DFT results

CuGaTe2 (No. 160)
functional: vdW-DF-cx
remark: doubtful: the average over energy may be far from the value at the Fermi level itself, and can even change the other way
average DOS within approximately ±0.4 eV of the Fermi level: 0.196 states/eV per atom

GeSi15 (P3m1), B substituting for Si (site 1 of 15), 1 in 45
functional: DFT (PBEsol)
substitutional energy: 0.69 eV

pyrite-type As2Pt
functional: DFT (PBEsol)
volume per atom: 17.9 Å³/atom
expt.: volume 17.70 Å³/atom (diffraction)

ordered Hf0.5Zr0.5O2 (No. 119)
functional: DFT (PBEsol)
a-axis lattice constant: 3.986 angstrom
c: 10.56 angstrom
crystal density: 6.602 g/cc
average nearest-neighbor distance: 2.057 angstrom
mean bond length at the Hf site for 6-fold coordination: 2.072 angstrom

wurtzite HgSe (P63mc), (11-20) surface, 4.3 Å film
functional: DFT-LDA
electron affinity χ: 4.06 eV

RuSi3W2Zr3(010) (No. 38), 18.3 Å thick film
functional: DFT (PBE)
E_surf: 2.60 J/m2

AsMg3Sb (No. 6), Si incorporated on the As sublattice, 1 out of 6
functional: DFT (PBEsol)
a-axis lattice constant: 4.273 angstrom
unit cell dimension b: 4.649 angstrom
c: 6.584 angstrom
doped-site bond distance d_avg, averaged over the 6 nearest neighbours: 2.616 angstrom
change in average atomic volume: -0.264 %

ordered Sc0.6Ga0.4N (No. 12)
functional: SevenNet-0 (machine-learned potential)
volume per atom: 10.8 Å³/atom

Be3S4Se2Zn3 (No. 8)
functional: SevenNet-0 (machine-learned potential)
formation energy from the elements: -0.85 eV atom⁻¹

O8S2V (No. 146)
functional: DFT (PBE)
highest spin magnetic moment among all atomic sites: 1.034 μ_B

Ge2W (No. 139), neutral H interstitial, simulation box of 48 atoms
functional: DFT (PBEsol)
displacement d_max of the most displaced host atom: 0.171 angstrom

Hf3N2(11-20) (No. 160), 8.0 Å thick film
functional: DFT (PBE)
E_vac − E_F: 3.56 eV

GaSbSe2Te (No. 8), isolated sheet, 2L
functional: PBE+D3(BJ)
cleavage energy: 0.43 J/m2

CSnTi2 MAX phase, Ge incorporated on the Sn sublattice, 1 in every 8, with +1.6% equibiaxial strain parallel to (0001) in the ordered crystal's frame
functional: r2SCAN+D3(BJ)+SOC
remark: doubtful: it includes the strain energy of another functional's geometry
substitutional energy: -0.09 eV

ordered AlAs0.5Sb0.5 (No. 156)
functional: DFT (PBEsol)
remark: doubtful: the gap is so narrow that the bands may be inverted
orientationally averaged effective hole mass (harmonic average): 0.188 m₀

O2V(R)
functional: PET-OMat-S (machine-learned potential)
remark: doubtful: it relaxed to a cell whose proportions differ from the given one's by over 8%
volume per atom: 10.3 Å³/atom
expt.: volume 9.77 Å³/atom (diffraction)

AlCdSi2Sr(11-20) (No. 156), 4.3 Å thick film
functional: DFT (PBE)
E_surf: 0.71 J/m2

2H-Si0.5Ge0.5(11-20), H-capped slab of thickness 7.8 Å
functional: HSE06@PBE
computed lowest direct bandgap: 2.844 eV

CsCl-type AlRu(110), 12.7 Å thick film
functional: DFT (PBE)
computed VBM–CBM gap: 0.00 eV
expt.: bulk AlRu (Pm-3m): band gap 0 eV (metallic, no gap)

InGaAl2N4 (Cm)
functional: LAK
computed lowest direct bandgap: 2.719 eV

Mg2O8Sn3(100) (No. 12), 14.8 Å thick film
functional: DFT (PBEsol)
electron affinity χ: 3.97 eV

alpha-quartz GeO2(0001), 9.5 Å thick film
functional: SCAN
ionization potential (IP): 8.64 eV

ordered AlAs0.25P0.75 (No. 215)
functional: DFT (PBE)
volume per atom: 21.5 Å³/atom

Sb2Se2Te, isolated sheet
functional: DFT-LDA
ionization potential (IP): 5.74 eV